compound & space group & case & functional & remark & theoretical band gap [eV] & observed \\
\hline
YCuP & I41md & (110) surface, 4.1 Å film & mTASK & - & 0.00 & - \\
Ba$_{6}$MgPbO$_{2}$ & Fm$\bar{3}$m & - & HSE06 & - & 0.00 & - \\
Ti2TaZn & P4/mmm & (110) surface, 6.8 Å film & AM05 & - & 0.00 & - \\
(010) Pb$_{2}$Sn$_{2}$SeTe$_{3}$ surface & C2/m & film 4.4 angstroms in thickness & HSE06 & - & 1.42 & - \\
Sc2Sb & P4/nmm & - & r²SCAN+SOC & - & 0.00 & - \\
KNaLiNiO2 & I-4m2 & - & PBEsol & - & 0.00 & - \\
Ca$_{2}$PtP & Amm2 & - & HISS & - & 0.00 & - \\
Sb$_{4}$S$_{3}$Te$_{3}$ & P2/m & atomically thin sheet, 3 layers thick & HSE06+D3(BJ) & doubtful: the cells may differ in a second way, such as a distortion that only some of them made, so their differences needn't come from the stated change & 0.26 & - \\
Ru$_{5}$Rh & Cm & - & r²SCAN & - & 0.00 & - \\
(010) HgZn$_{4}$S$_{2}$Te$_{3}$ surface & Cm & film 8.3 angstroms in thickness & HSE06 & - & 2.45 & - \\
PtS$_{2}$ & R$\bar{3}$m & atomically thin sheet, number of layers: 1 & TASK & - & 2.35 & PtS2 (1T layered, P-3m1): band gap 1.03 eV (few layers, film, 3.8 nm, 77 K, STS) \\
VPt$_{2}$S$_{4}$Te$_{2}$ & C2/m & atomically thin sheet, 2 layers thick & PBEsol+DMFT & - & 0.00 & - \\
(110) Ca$_{3}$LaGe$_{2}$ surface & Pmc2$_{1}$ & film 12.7 angstroms in thickness & HISS & - & 0.00 & - \\
(100) SrMgIn$_{3}$ surface & I$\bar{4}$m2 & film 7.0 angstroms in thickness & HSE06 & - & 0.00 & - \\
(110) NbPd$_{3}$Zn$_{2}$ surface & P4/mmm & film 4.0 angstroms in thickness & HSE06 & - & 0.00 & - \\
GaBr2 & - & (001) film, about 10 Å thick, with Cl for the outermost Br & HSEsol & - & 4.10 & - \\
Y6NiBr10 & P-1 & (001) surface, 8.3 Å film & HSE06 & - & 1.22 & - \\
BaAgSbSe3 & P21/m & - & MS1 & - & 0.80 & - \\
HfZrS$_{3}$Se & C2/m & atomically thin sheet, number of layers: 1 & HSE06+D3 & - & 1.57 & - \\
Os$_{4}$Sb$_{4}$Te$_{3}$S & P1 & - & HSE06 & - & 1.53 & - \\
In$_{2}$AlSb$_{3}$ & Pmmn & - & HSE06 & - & 0.00 & - \\
Hf$_{3}$NiC & Cmcm & - & HSE06 & - & 0.00 & - \\
La$_{5}$RuSn$_{2}$ & - & (010) thin film, ca. 12 Å thick, in the ordered crystal's own setting & PBEsol & - & 0.00 & - \\
(11$\bar{2}$0) La$_{3}$Bi$_{2}$S surface & P$\bar{3}$m1 & film 6.7 angstroms in thickness & r²SCAN+SOC & - & 0.00 & - \\
Sr$_{2}$Cu & - & (110) thin film, roughly 8 angstroms thick & EV93 & - & 0.00 & - \\
(100) KNaMoO$_{2}$F$_{4}$ surface & P4/nmm & film 12.0 angstroms in thickness & HISS & doubtful: the cells may differ in a second way, such as a distortion that only some of them made, so their differences needn't come from the stated change & 5.36 & - \\
SrScSn & P4/nmm & - & PBEsol & - & 0.00 & - \\
Ni$_{3}$AlZn$_{2}$Ga & C2/m & - & LDA (VWN) & - & 0.00 & - \\
Ti2Sn & Cmcm & - & HSE06 & - & 0.00 & - \\
(11$\bar{2}$0) LiSrZnF$_{6}$ surface & P312 & film 5.1 angstroms in thickness & HSE06 & - & 0.00 & - \\
IrCu & Pmmn & - & PBEsol & - & 0.00 & - \\
Ta$_{3}$Mo & - & (001) thin film, ~11 Å thick ({332} of the parent cubic lattice), outermost Ta replaced by Nb & HSE06 & - & 0.00 & - \\